* Bi₃LiPd₅ (No. 193): r²SCAN+rVV10 volume 18.6 Å³/atom
* germanium monohydride (No. 194): HSE06+D3 volume 20.3 Å³/atom
* RbLiSn2O3 (R-3c): r²SCAN+rVV10 volume 19.3 Å³/atom
* I₂Sc₂Se (No. 164): DFT (r2SCAN) volume 28.8 Å³/atom
* BeLaSi (No. 187): DFT (r2SCAN) volume 20.4 Å³/atom
* AsNa (No. 14): DFT (r2SCAN) volume 23.4 Å³/atom
* tetragonal thallium monoselenide: r²SCAN+rVV10 volume 28.3 Å³/atom; vs measured: volume 28.02 Å³/atom (diffraction)
* As₂Ge₂Te (No. 36): r²SCAN+D4 volume 26.2 Å³/atom